compound & symmetry & system & theory & remark & net magnetic moment [μB/atom] & expt. \\
\hline
AgIr & P4/mmm, no. 123 & - & LAK & doubtful & 0.64 & - \\
CoPt & - & (110) thin film, thickness ~11 Å, Al replacing the outermost Pt atoms & WC & - & 0.84 & - \\
K₄MgNi₃F₁₂ & Im3̄m, no. 229 & - & PBEsol & not the ground state & 0.30 & - \\
FeCo₂ & P6̄m2, no. 187 & (112̄0) surface, thickness t = 6.1 Å & PBEsol & - & 2.03 & - \\
B2 FeRh & Pm-3m & (110) surface, 6.3 Å film & PBEsol & - & 2.13 & - \\
CeLaTe₆ & Amm2, no. 38 & - & PBE+D3(BJ) & - & 0.08 & - \\
HfVO₄ & P4̄2₁m, no. 113 & (100) surface, thickness t = 9.3 Å & PBEsol & - & 0.17 & - \\
PdFe₃ & Fm3̄m, no. 225 & (110) surface, thickness t = 4.1 Å & PBE & - & 2.27 & - \\
post-perovskite CaIrO₃ & - & - & PBE & - & 0.13 & saturation moment per atom 0.008 μB (polycrystal, 5 K, SQUID magnetometry) \\
MnFeB₂ & - & (100) thin film, thickness: approx. 7 Å, indexing: ordered cell, substitution: V for outermost Fe & PBEsol & - & 0.76 & - \\
CoAl₂ & P3̄m1, no. 164 & (112̄0) surface, thickness t = 5.5 Å & LDA & - & 0.21 & - \\
MnBi2Te4 & R-3m & sheet, 1 layer & LDA (VWN) & - & 0.71 & - \\
FeGaCl₆ & R3, no. 146 & - & LDA & doubtful: the run may have ended in a false, metastable or unconverged electronic or spin state & 0.12 & - \\
TiMo₃C₄ & P6̄m2, no. 187 & - & r²SCAN & - & 0.13 & - \\
Fe₃Co₂Ni₇ & P2/m, no. 10 & - & r²SCAN & - & 1.45 & - \\
Mn₃IrN & R3̄m, no. 166 & - & PBEsol & not the ground state & 1.69 & - \\